chromium sulfide CrS2 in I-42d, #122
functional: PBE
lattice parameter a: 5.512 angstrom
unit-cell edge length c: 9.732 angstrom
ρ: 2.609 g/cm^3
average distance from each atom to its closest neighbor: 2.179 angstrom
average distance d_avg from Cr to the 4 nearest atoms: 2.179 angstrom

titanium sulfide TiS2, 2D sheet, 2L, θ = 0°, S aligned over a deeper S atom
functional: PBE+D3(BJ)
lattice parameter a: 3.364 angstrom
average distance from each atom to its closest neighbor: 2.413 angstrom
distance between the outermost atomic planes: 8.455 angstrom
interlayer separation d (center to center): 5.583 angstrom

iron nickel boride Fe2NiB3 in Cmcm, #63
functional: PBE
lattice parameter a: 2.866 angstrom
b-axis length: 7.310 angstrom
unit-cell edge length c: 9.093 angstrom
ρ: 7.072 g/cm^3
average distance from each atom to its closest neighbor: 1.964 angstrom
average distance d_avg from Ni to the 7 nearest atoms: 2.143 angstrom

ordered KPbP0.5Sb0.5 in P3m1, #156
functional: PBE
lattice parameter a: 4.436 angstrom
unit-cell edge length c: 12.72 angstrom
ρ: 4.944 g/cm^3
average distance from each atom to its closest neighbor: 3.063 angstrom
average distance d_avg from Pb to the 3 nearest atoms: 2.910 angstrom

cadmium chloride CdCl2, 2D sheet, bilayer, 180° twist, Cl on top of Cl
functional: PBE+D3(BJ)
lattice parameter a: 3.843 angstrom
average distance from each atom to its closest neighbor: 2.654 angstrom
distance between the outermost atomic planes: 9.457 angstrom
interlayer separation d (center to center): 6.542 angstrom

Ni4SiGe3 in Pm
functional: PBE
lattice parameter a: 5.352 angstrom
b-axis length: 3.443 angstrom
unit-cell edge length c: 5.795 angstrom
ρ: 7.476 g/cm^3
average distance from each atom to its closest neighbor: 2.337 angstrom
cell angle beta (conventional cell): 90.00 deg

ordered HfGe0.5Si0.5O4 in I-4, #82
functional: r2SCAN
lattice parameter a: 4.780 angstrom
unit-cell edge length c: 10.45 angstrom
ρ: 8.147 g/cm^3
average distance from each atom to its closest neighbor: 1.781 angstrom
average distance d_avg from Hf to the 8 nearest atoms: 2.186 angstrom

tin selenide SnSe2, 2D sheet, two monolayers in the same orientation, selenium above selenium
functional: r2SCAN+D3(BJ)
lattice parameter a: 3.817 angstrom
average distance from each atom to its closest neighbor: 2.711 angstrom
distance between the outermost atomic planes: 10.14 angstrom
interlayer separation d (center to center): 6.984 angstrom

As1 In3 Sb2 in P3m1, #156
functional: PBEsol
lattice parameter a: 4.512 angstrom
unit-cell edge length c: 11.06 angstrom
ρ: 5.646 g/cm^3
average distance from each atom to its closest neighbor: 2.728 angstrom
average distance d_avg from As to the 4 nearest atoms: 2.698 angstrom

ordered BaZr0.5Ti0.5O3 in Pmm2, #25
functional: r2SCAN
lattice parameter a: 4.115 angstrom
b-axis length: 8.133 angstrom
unit-cell edge length c: 4.181 angstrom
ρ: 6.050 g/cm^3
average distance from each atom to its closest neighbor: 2.141 angstrom
average distance d_avg from Ba to the 12 nearest atoms: 2.916 angstrom

bismuth telluride Bi2Te3, 2D sheet, double layer, interlayer rotation 180°, Te over a subsurface Te site
functional: PBE+D3(BJ)
lattice parameter a: 4.343 angstrom
average distance from each atom to its closest neighbor: 3.091 angstrom
distance between the outermost atomic planes: 17.93 angstrom
interlayer separation d (center to center): 10.36 angstrom

manganese sulfide MnS2, 2D sheet
functional: PBE+D3(BJ)
remark: not the ground state
lattice parameter a: 3.285 angstrom
average distance from each atom to its closest neighbor: 2.322 angstrom
distance between the outermost atomic planes: 2.680 angstrom

FeBr2, sheet, two layers, parallel, Br over Fe
functional: r2SCAN+rVV10
lattice parameter a: 3.700 angstrom
average distance from each atom to its closest neighbor: 2.605 angstrom
distance between the outermost atomic planes: 9.253 angstrom
interlayer separation d (center to center): 6.272 angstrom

mercury hafnium oxide HgHfO3 in R-3c, #167
functional: PBEsol
lattice parameter a: 5.575 angstrom
unit-cell edge length c: 14.42 angstrom
ρ: 10.96 g/cm^3
average distance from each atom to its closest neighbor: 2.114 angstrom
average distance d_avg from Hg to the 3 nearest atoms: 2.213 angstrom

alpha-Mg3Sb2
functional: PBEsol
lattice parameter a: 4.555 angstrom
unit-cell edge length c: 7.182 angstrom
ρ: 4.071 g/cm^3
average distance from each atom to its closest neighbor: 2.877 angstrom
average distance d_avg from Sb to the 7 nearest atoms: 2.951 angstrom
observed: a = 4.562, c = 7.229 Å (trigonal, CaAl2Si2-type, 299.45 K, synchrotron powder XRD), density = 3.99 g/cm³

Mg1 S3 Si1, 2D sheet, 2L, θ = 0°, S aligned over a deeper S atom
functional: rev-vdW-DF2
lattice parameter a: 3.452 angstrom
average distance from each atom to its closest neighbor: 2.375 angstrom
distance between the outermost atomic planes: 14.93 angstrom
interlayer separation d (center to center): 8.910 angstrom

InS, sheet, two layers, parallel, S over In
functional: PBE+D3(BJ)
lattice parameter a: 3.864 angstrom
average distance from each atom to its closest neighbor: 2.530 angstrom
distance between the outermost atomic planes: 13.23 angstrom
interlayer separation d (center to center): 8.056 angstrom

molybdenum telluride MoTe2, 2D sheet, two monolayers in the same orientation, tellurium above tellurium
functional: rev-vdW-DF2
lattice parameter a: 3.529 angstrom
average distance from each atom to its closest neighbor: 2.729 angstrom
distance between the outermost atomic planes: 11.44 angstrom
interlayer separation d (center to center): 7.807 angstrom

ordered InSe0.5S0.5, 2D sheet
functional: PBE+D3(BJ)
lattice parameter a: 3.949 angstrom
average distance from each atom to its closest neighbor: 2.599 angstrom
distance between the outermost atomic planes: 5.288 angstrom

Ag2PdSn in Pmn21
functional: PBEsol
lattice parameter a: 4.677 angstrom
b-axis length: 4.924 angstrom
unit-cell edge length c: 5.955 angstrom
ρ: 10.67 g/cm^3
average distance from each atom to its closest neighbor: 2.829 angstrom
average distance d_avg from Ag to the 12 nearest atoms: 2.899 angstrom

S1 Se1 W1, 2D sheet, double layer, interlayer rotation 180°, S at the Se top site
functional: PBE+D3(BJ)
lattice parameter a: 3.217 angstrom
average distance from each atom to its closest neighbor: 2.454 angstrom
distance between the outermost atomic planes: 10.07 angstrom
interlayer separation d (center to center): 6.806 angstrom

tungsten sulfide WS2, 2D sheet, two monolayers in the same orientation, sulfur above sulfur
functional: rev-vdW-DF2
lattice parameter a: 3.169 angstrom
average distance from each atom to its closest neighbor: 2.416 angstrom
distance between the outermost atomic planes: 9.975 angstrom
interlayer separation d (center to center): 6.819 angstrom

ordered GaAs0.5P0.5 in P-4m2, #115
functional: PBE
lattice parameter a: 3.977 angstrom
unit-cell edge length c: 11.24 angstrom
ρ: 4.581 g/cm^3
average distance from each atom to its closest neighbor: 2.428 angstrom
average distance d_avg from Ga to the 4 nearest atoms: 2.436 angstrom

lithium cadmium boride LiCdB2 in P-6m2, #187, superlattice with 1/1 periodicity
functional: PBEsol
remark: doubtful
lattice parameter a: 4.156 angstrom
average distance d_avg from Li to the 3 nearest atoms: 2.400 angstrom

Ge1 Si1 Ti1 in F222, #22
functional: PBE
lattice parameter a: 4.935 angstrom
b-axis length: 8.471 angstrom
unit-cell edge length c: 8.700 angstrom
ρ: 5.428 g/cm^3
average distance from each atom to its closest neighbor: 2.596 angstrom
average distance d_avg from Ti to the 10 nearest atoms: 2.742 angstrom

Sb2 Se2 Te1, 2D sheet, double layer, interlayer rotation 180°, Se at the Te top site
functional: PBE+D3(BJ)
lattice parameter a: 4.081 angstrom
average distance from each atom to its closest neighbor: 2.904 angstrom
distance between the outermost atomic planes: 17.59 angstrom
interlayer separation d (center to center): 10.61 angstrom

niobium sulfide NbS2, 2D sheet, bilayer, 180° twist, S on top of S
functional: PBE+D3(BJ)
lattice parameter a: 3.304 angstrom
average distance from each atom to its closest neighbor: 2.467 angstrom
distance between the outermost atomic planes: 9.522 angstrom
interlayer separation d (center to center): 6.384 angstrom

Bi1 Sb1 Se1 Te2, 2D sheet, two monolayers in the same orientation, tellurium above selenium
functional: PBE+D3(BJ)
lattice parameter a: 4.229 angstrom
average distance from each atom to its closest neighbor: 3.013 angstrom
distance between the outermost atomic planes: 17.06 angstrom
interlayer separation d (center to center): 9.904 angstrom

CdHg2Se3 in C2
functional: PBEsol
lattice parameter a: 7.262 angstrom
b-axis length: 4.300 angstrom
unit-cell edge length c: 9.744 angstrom
ρ: 8.203 g/cm^3
average distance from each atom to its closest neighbor: 2.550 angstrom
cell angle beta (conventional cell): 92.98 deg

TiSe2, sheet, two layers, parallel, Se over Ti
functional: r2SCAN+D3(BJ)
lattice parameter a: 3.536 angstrom
average distance from each atom to its closest neighbor: 2.548 angstrom
distance between the outermost atomic planes: 9.322 angstrom
interlayer separation d (center to center): 6.268 angstrom

H1 Si3, 2D sheet, bilayer, parallel stacking, H above a hollow site
functional: rev-vdW-DF2
lattice parameter a: 3.851 angstrom
distance between the outermost atomic planes: 21.36 angstrom
interlayer separation d (center to center): 11.25 angstrom

vanadium sulfide VS2, 2D sheet, bilayer, 180° twist, S on top of S
functional: PBE+D3(BJ)
lattice parameter a: 3.133 angstrom
average distance from each atom to its closest neighbor: 2.333 angstrom
distance between the outermost atomic planes: 9.193 angstrom
interlayer separation d (center to center): 6.233 angstrom